DFT results

## chalcopyrite ZnGeP2 (I-42d)
a learned potential, at 300 K with vibrations, on a structure that the potential relaxed and DFT didn't results
volume at 300 K from a machine-learned potential including vibrational effects: 20.01 Å³ per atom
lab value: volume = 20.05 Å³/atom (diffraction)

## hexagonal Cu2Si (P-62m, No. 189)
r²SCAN results
V/N: 12.0 Å³ per atom

## orthorhombic TaGe (Pnma, No. 62)
r²SCAN results
mass density: 12.70 g cm⁻³
signed distance to the hull of all other phases (positive above): 264 meV atom⁻¹
cohesive energy of the solid: 5.99 eV/atom
DOS at the Fermi level: 0.67 per eV per atom

## tetragonal Pd2RaP4 (I4/mmm, No. 139)
r²SCAN results
mass density: 6.55 g cm⁻³
signed distance to the hull of all other phases (positive above): 29 meV atom⁻¹
cohesive energy of the solid: 4.03 eV/atom
DOS at the Fermi level: 0.26 per eV per atom